Calculated properties

DFT (r2SCAN) predicts that MoV2C (Cmcm) has a N(E) within ~0.2 eV of E_F of 0.458 states/eV per atom. r²SCAN-L predicts that Y₄Ir₃Au (#123) (under 3 GPa) (remark: doubtful) has a N(E) within ~0.2 eV of E_F of 0.442 states/eV per atom. MACE-MPA-0 (machine-learned potential) predicts that Ti₃ZrRu₄ (#12) has a Hill-averaged shear modulus G_H of 84.72 GPa, an E_Hill of 223.2 GPa, a Hill-averaged Poisson ratio of 0.318, a longitudinal sound speed in the polycrystalline material of 6.061 km/s, a shear sound speed (polycrystalline) of 3.134 km/s and an elastic-constant Debye temperature T_D of 420.0 K. DFT (PBEsol) predicts that Sc6WO12 (R-3) (+2% uniaxial strain along [1-100]) has a hole eff. mass (directional harmonic avg.) of 1.077 mₑ, a strain energy E_s of 2.275 meV/atom and a stress along the uniaxial loading direction (positive for tension) of 3.490 GPa. hybrid DFT (HSE06) predicts that AgAlGeS₄ (#82) (uniaxial strain ε = -1% along [001]) has a calculated smallest direct gap of 3.459 eV, a hole eff. mass (directional harmonic avg.) of 1.202 mₑ and a median energy of optical excitations of 6.911 eV. DFT (r2SCAN) predicts that In₄Al₃P₄As₃ (#160) has a hole eff. mass (directional harmonic avg.) of 0.277 mₑ. HSE12s gives zinc-blende CdSe (F-43m) (+0.8% biaxial strain in the (110) plane) an electron effective mass of 0.12 mₑ. In the lab, CdSe (F-43m) shows an electron mass of 0.119 m_e (film, doped, 10.5 nm, 4.2 K, cyclotron resonance). optB88-vdW predicts that Cu3NbS4 (P-43m) (on the lattice of Cu3VS4) has a hole eff. mass (directional harmonic avg.) of 0.731 mₑ.